Calculations on CoAl in Pm-3m (on the lattice of IrAl) with DFT (PBEsol) yield a magnetic moment of 0.00 μB/atom. Calculations on MnCoPtNi in Imma ((001) plane strained biaxially by -3%, remaining dimensions unchanged) with WC yield a magnetic moment of 1.06 μB/atom. Calculations on Ca2Mn6AsP4 in I4mm with DFT (PBE) yield a magnetic moment of 0.00 μB/atom. Calculations on MnFeNi2 in Pmmm ((001) plane strained biaxially by +2.4%, remaining dimensions unchanged) with DFT (PBEsol) (remark: not the ground state) yield a magnetic moment of 1.37 μB/atom. Calculations on Cr3MnSe4 in P2/m with RPBE yield a magnetic moment of 0.09 μB/atom. Calculations on TiVO4 in I-4m2 ((110) plane strained biaxially by +2%, remaining dimensions unchanged) with DFT (PBEsol) yield a magnetic moment of 0.16 μB/atom. With DFT (PBEsol), we obtain for Sr2FeTaO6 in P4/mmm (uniaxial [100] strain of +1.5%) a magnetic moment of 0.36 μB/atom. Calculations on WCrO4 in Cmmm (uniaxial [001] strain of +0.5%) with RPBE yield a magnetic moment of 0.00 μB/atom. With r2SCAN meta-GGA, we obtain for Co2AgF6 in P4_2/mnm a magnetic moment of 0.78 μB/atom. Calculations on MnFeAlAs in P2_1 (+2% strain along the [100] axis, no transverse cell relaxation) with LAK yield a magnetic moment of 1.15 μB/atom. With r2SCAN+rVV10, we obtain for VMoS2Te2 in P3m1 a magnetic moment of 0.15 μB/atom. Calculations on GdOsB2 in Pnma with PBE+U yield a magnetic moment of 1.75 μB/atom. With DFT (PBEsol), we obtain for CrMnTe2 in Pmma (starting space group: Pmc21) a magnetic moment of 1.81 μB/atom. With r2SCAN meta-GGA, we obtain for MnNi3Ge2O8 in Pmc2_1 a magnetic moment of 0.00 μB/atom. When BiFeO3 (perovskite) is measured, the saturation moment per atom is 0.01 μB (in a saturating field, 5 K, weak ferromagnetism of canted antiferromagnet, epitaxial film, SQUID magnetometry). Calculations on BiFeO3 in C2/m with r2SCAN meta-GGA (remark: not the ground state) yield a magnetic moment of 1.00 μB/atom. Calculations on MnGa2Al in Fm-3m (constrained to the MnPt2Al lattice) with rSCAN yield a magnetic moment of 0.97 μB/atom. With DFT (PBEsol), we obtain for RbScFeN2 in P-4m2 (remark: not the ground state) a magnetic moment of 0.45 μB/atom. With DFT (PBEsol), we obtain for CrAu4 in I4/m a magnetic moment of 0.76 μB/atom. With PW91, we obtain for Gd2CuO4 in I4/mmm (on the lattice of Pr2CuO4) a magnetic moment of 1.99 μB/atom. As measured, FeCo (Pm-3m) has a saturation moment per atom of 2.5 μB (ordered CsCl type, 298 K, atomically ordered, approximate value). With rev-vdW-DF2, we obtain for B2 FeCo in Pm-3m a magnetic moment of 2.24 μB/atom. Calculations on ZrCr2N3 in Immm with r2SCAN+rVV10 yield a magnetic moment of 0.90 μB/atom. Calculations on KVF4 in Pmmn with PBE+U yield a magnetic moment of 0.00 μB/atom. Experimentally, Fe0.5Pd0.5 (alloy, Fm-3m) has a saturation moment per atom of 1.604 μB. With DFT (PBEsol), we obtain for FePd in P3m1 a magnetic moment of 1.56 μB/atom. Calculations on IrCo3 in Cmc2_1 (ε_biax = +0.8% in the (001) plane) with DFT (PBE) yield a magnetic moment of 1.34 μB/atom.